Calculated properties

TaNbN (P-3m1) by OFR2 -> volume 13.4 Å³/atom
stibnite Sb2S3 (Pnma) by HSE06+D3 -> volume 24.6 Å³/atom; vs observed: volume = 24.37 Å³/atom (diffraction)
Pt3Ni2Au (P4/mmm), under 10 GPa by AM05 -> volume 13.3 Å³/atom
ordered Hf0.2Zr0.8 (Immm) by MACE-MPA-0 (machine-learned potential) -> volume 22.9 Å³/atom
HfZr7Si4 (Amm2) by PET-MAD-S 1.6 (machine-learned potential) -> volume 19.5 Å³/atom
YPdP (P63/mmc) by AM05 -> volume 18.2 Å³/atom
Ti3S2Te4 (P3m1), at 4 GPa by DFT (LDA) -> volume 21.2 Å³/atom
Sr3SeTe2 (P-3m1) by WC -> volume 34.1 Å³/atom
ZrB (Cmcm) by DFT (LDA) -> volume 12.9 Å³/atom
TaRh (P4/mmm) by BLYP -> volume 16.6 Å³/atom
Fr2NaTlF6 (Fm-3m) by DFT (PBEsol) -> volume 18.7 Å³/atom
Zr2SiAsTe2 (P-4m2) by HSE06+D3(BJ) -> volume 21.0 Å³/atom